Simulation summary

Zn<sub>2</sub>GaAl<sub>2</sub>InO<sub>8</sub> in C2/m by PBE → density 5.417 g/cm³, mean distance to the nearest neighbour 1.974 Å, lattice constant a 10.31 Å, lattice constant b 5.899 Å, lattice constant c 6.072 Å, β of the conventional cell 124.3 °
anti-NiAs-type niobium(III) nitride(10-10), 12.9 Å film by PBE → mean distance to the nearest neighbour 2.179 Å, distance between the film's outermost nuclei 11.66 Å, shortest distance between two atoms 2.135 Å
In<sub>2</sub>Ga<sub>2</sub>P<sub>3</sub>As in Pmm2 by SCAN → calculated widest gap near the Fermi level 0.897 eV, calculated gap between filled and empty levels 0.897 eV
NaScHgCd in P4mm by revPBE → density of states within about 0.2 eV of the Fermi level 0.716 states/eV per atom, mean Fermi velocity 3.998 10⁵ m/s
KCdSb(100) in P4/nmm, 11.9 Å film by r2SCAN+D4 → ionization potential 3.43 eV
fluorite-type Al<sub>2</sub>Cu, point defect Ge<sub>Al</sub>, 25% Ge by WC → density of states within about 0.4 eV of the Fermi level 0.268 states/eV per atom
Lu<sub>2</sub>AlGaO<sub>6</sub> in Cm by PBEsol (remark: doubtful) → hole mass (harmonic mean over directions) 1.335 m_e
Pd<sub>3</sub>PtGe<sub>4</sub> in Pm by r2SCAN+rVV10 (remark: doubtful: it includes the strain energy of another functional's geometry) → energy of mixing from PtGe and PdGe in the Pnma structure -8.675 meV/atom
TiIrSi2 in Pmc21, (110) surface, 8.9 Å film by PBE (remark: doubtful: it includes the strain energy of another functional's geometry) → surface energy 0.92 J/m²
TiPt3SSe7 in Pm by PBE+D3(BJ) → density of states within about 0.4 eV of the Fermi level 0.259 states/eV per atom
Sc<sub>2</sub>O<sub>3</sub> (scandium sesquioxide) in P-3m1, point defect N<sub>O</sub> (6-fold site), 5.56% N by LDA → calculated widest gap near the Fermi level 2.800 eV, calculated gap between filled and empty levels 0.000 eV [measured: undoped Sc2O3 (Ia-3): band gap = 5.7 eV]
Ba2LaCu2TlO7 in Pmm2, neutral O vacancy (site 4 of 4), 26-atom cell, from the pure elements by PBE (remark: doubtful: it includes the strain energy of another functional's geometry) → defect formation energy 2.26 eV
Ca<sub>2</sub>PI in R-3m by PBE0@PBE → calculated smallest direct gap 3.567 eV
matlockite-type SrFBr(100) in P4/nmm, 10.4 Å film by PET-OMat-S (machine-learned potential) → surface energy 0.40 J/m²
NbWMo<sub>2</sub>S<sub>8</sub> in Cm by rev-vdW-DF2 → calculated band gap 0.00 eV
YSc<sub>4</sub>N<sub>5</sub> in I4/m by PET-MAD-S 1.6 (machine-learned potential) → elastic constant C44 153.3 GPa, Poisson's ratio (Hill average) 0.170, longitudinal speed of sound in a polycrystal 9.008 km/s, transverse speed of sound in a polycrystal 5.680 km/s, elastic Debye temperature 813.2 K
LiZn, (111) film, about 14 Å thick by LDA (VWN) → density of states within about 0.2 eV of the Fermi level 0.407 states/eV per atom
Ga<sub>2</sub>AlNP<sub>2</sub> in Imm2, neutral point defect V<sub>N</sub>, 30-atom cell by PBEsol → mean outward shift of the defect site's first shell of neighbours 0.106 Å, largest shift of a host atom 0.311 Å
CsKSnCl6 in F-43m, (110) surface, 3.7 Å film by PBE → ionization potential 7.06 eV
HfTiN(010) in Cmmm, 11.2 Å film by PBEsol → density of states within about 0.2 eV of the Fermi level 0.829 states/eV per atom
TaWO<sub>4</sub> in Cmmm, neutral point defect W<sub>Ta</sub>, 24-atom cell by r²SCAN → density of states within about 0.4 eV of the Fermi level 0.302 states/eV per atom
wurtzite CdSe in P63mc, (10-10) surface, 14.9 Å film by bond-order (force field) → surface energy 0.64 J/m²
GaBAl6N8 in Cm by PBE → calculated band gap 3.67 eV
WMoS<sub>2</sub>Se<sub>2</sub> in Pm, free-standing 2D crystal, 1 layer by PBE+D3(BJ) → calculated smallest direct gap 1.535 eV [measured: WMoS2Se2 (alloy, P63/mmc): optical gap = 1.74 eV (nanostructure, UV-Vis absorbance)]